| Compound | Space group | Functional | Result | experiment |
|---|---|---|---|---|
| SiGe5N8 | I-4, No. 82 | r2SCAN+D3(BJ) | mean clamped-ion dielectric constant 5.155 | - |
| KLiTaNbO6 | C2 | DFT-PBEsol | mean clamped-ion dielectric constant 3.901; zero-frequency electronic refractive index (directional average) 1.975 | - |
| NaLi7O4 | P-43m, No. 215 | DFT-PBE | mean clamped-ion dielectric constant 2.946; zero-frequency electronic refractive index (directional average) 1.716; ne − no 0.000 | - |
| NaI | Fm-3m | DFT-PBEsol | mean clamped-ion dielectric constant 3.477; zero-frequency electronic refractive index (directional average) 1.865; ne − no 0.000 | electronic permittivity 2.93, refractive index 1.73 (long-wavelength limit, n infinity) |